- Sc2ZnVO6 [P1], neutral O vacancy (site 5 of 6), 30-atom cell: r2SCAN+D3(BJ) net spin moment of the cell 5 μB, largest spin moment on one atom 1.506 μB
- Ga4In2N5As [P3, #143], neutral V(N) center (next to 3 Ga and 1 In), pure-element reservoirs, 36-atom supercell: r2SCAN+rVV10 defect formation energy 3.4 eV
- Sr-Ca-Au compound Sr2CaAu2 [P4/mbm, #127], (100) surface plane, 12.1-Å-thick slab: MACE-MPA-0 (machine-learned potential) surface energy 0.5 J/m²
- PbSnIn2Pt4Ba4Ge8 [I4mm, #107]: BEEF-vdW density of states within about 0.4 eV of the Fermi level 0.376 states/eV per atom
- Bi2Si3O9 [P6_3/m, #176], Ag(Bi) center, 1 out of 4: r2SCAN+D3(BJ)-ATM net spin moment of the cell 2 μB, largest spin moment on one atom 0.689 μB
- Tl2Pb2Se3 [C2/m]: DFT (PBEsol) mean electron mass 0.17 electron masses
- YHOS [P21/m], (010) surface, 7.7 Å film: DFT (PBEsol) computed smallest direct gap 3.003 eV
- HgAg2GeSe2Te2 [C2, #5]: DFT (r2SCAN) volume 29 Å³ per atom
- tin silicide SnSi6 [C2/m, #12], neutral V(Si) center (site 4 of 6), supercell size: 42 atoms, chemical potential limit: Sn-rich: DFT (PBEsol) defect formation energy 3.3 eV
- calcium magnesium germanide CaMgGe [Pnma, #62]: hybrid DFT (HSE06) computed widest gap near the Fermi level 0.286 eV, computed gap between filled and empty levels 0.286 eV
- HMnNiO3 [Cmc21], Au substituting for Mn, 1 in 4: hybrid DFT (HSE06) lattice constant a 2.886 Å, lattice constant b 14.70 Å, lattice constant c 5.340 Å, mean distance from the doped site to its 5 nearest neighbours 2.146 Å, change in volume per atom 2.822 %
- scandium niobium oxide ScNbO4 [C2/c, #15], (010) surface plane, 10.5-Å-thick slab: r2SCAN+D3(BJ)-ATM (remark: doubtful: the cells may differ in a second way, such as a distortion that only some of them made, so their differences needn't come from the stated change) ionization potential 7.0 eV
- Rb2CoF4 [I4/mmm], (001) surface, 20.5 Å film: BLYP work function 2.1 eV
- Sc-Hf-Zr-Al compound Sc2HfZr3Al6 [Imm2, #44]: DFT (r2SCAN) computed band gap 0.0 eV
- Ti-Nb-V compound TiNbV [P4/nmm, #129]: PET-OMat-S (machine-learned potential) energy of formation 0.1 eV per atom
- Cu-Zn-Al compound Cu2ZnAl2 [Pmmn, #59], (100) surface plane, 4.1-Å-thick slab: r2SCAN+rVV10 surface energy 1.5 J/m²
- Sr2RuH6 [Fm-3m]: DFT (r2SCAN) longitudinal speed of sound in a polycrystal 4.811 km/s, transverse speed of sound in a polycrystal 2.849 km/s, elastic Debye temperature 408.4 K
- V-Mn-Ru compound V2MnRu3 [P4/mmm, #123]: DFT (r2SCAN) (remark: not the ground state) lattice constant a 3.005 Å, lattice constant c 9.026 Å, density 9.372 g/cm³, mean distance to the nearest neighbour 2.560 Å, shortest distance between two atoms 2.514 Å
- Ta-Cu-Al compound TaCuAl6 [P4/mmm, #123], Zn(Cu) center, 1 out of 4: DFT (r2SCAN) density of states within about 0.4 eV of the Fermi level 0.477 states/eV per atom
- Ca-Mg-Ga compound Ca6MgGa [C2/m, #12], Zn(Ga) center, 1 out of 4: DFT (r2SCAN) substitution energy 0.7 eV
- cesium uranium silver selenide CsUAgSe3 [Cmcm, #63], neutral V(U) center, supercell of 36 atoms: DFT (LDA) density of states within about 0.4 eV of the Fermi level 0.848 states/eV per atom, spin polarisation near the Fermi level 88.78 %, net spin moment of the cell 6 μB, largest spin moment on one atom 1.687 μB
- rubidium cadmium zinc sulfide Rb2CdZn2S4 [C2/m, #12], (010) surface plane, 5.8-Å-thick slab: DFT (r2SCAN) surface energy 0.6 J/m²
- Nb-Cr compound Nb2Cr [I4/mmm, #139], neutral B(i) center, supercell of 27 atoms: MVS density of states within about 0.4 eV of the Fermi level 0.954 states/eV per atom
- rubidium selenide RbSe [P-62m, #189]: revTPSS (remark: doubtful: it includes the strain energy of another functional's geometry) energy of formation -1.0 eV per atom
- wadsleyite (Mg2SiO4) [Imma, #74], C(Si) center, 1 out of 8: DD-r2SCANH computed widest gap near the Fermi level 8.351 eV, computed gap between filled and empty levels 8.351 eV [experiment: undoped Mg2SiO4 (Pnma): optical gap 8.4 eV (optical absorption and reflectivity)]
- Mg-Ga compound MgGa2 [P6_3/mmc, #194], (0001) surface plane, 10.2-Å-thick slab: r2SCAN+SOC density of states within about 0.2 eV of the Fermi level 0.320 states/eV per atom
- Y4AsP2 [P2_1/m, #11], neutral V(P) center, pure-element reservoirs, 28-atom supercell: r2SCAN+SOC (remark: doubtful: it includes the strain energy of another functional's geometry) defect formation energy 4.3 eV
- lanthanum yttrium gold silicide LaYAuSi3 [Fmmm, #69], Zn(Au) center, 1 out of 4: vdW-DF-C09 density of states within about 0.4 eV of the Fermi level 0.349 states/eV per atom
- Nb7Au [P4/mmm], neutral Au-on-Nb antisite (site 2 of 3), 32-atom cell, Au-rich: DFT (r2SCAN) defect formation energy 0.3 eV
- NdNi2P2 [I4/mmm], Ca substituting for Nd, 1 in 5: DFT (PBEsol) (remark: doubtful) substitution energy 0.7 eV
- ordered Sc0.625In0.375N [Cmmm, #65], neutral Sc(In) center (site 3 of 3), pure-element reservoirs, 32-atom supercell: PET-MAD-S 1.6+D3(BJ) (machine-learned potential) defect formation energy -4.7 eV
- beryllium copper bromide BeCu2Br4 [I-42m, #121], (100) surface plane, 11.2-Å-thick slab: sX-LDA computed band gap 4.3 eV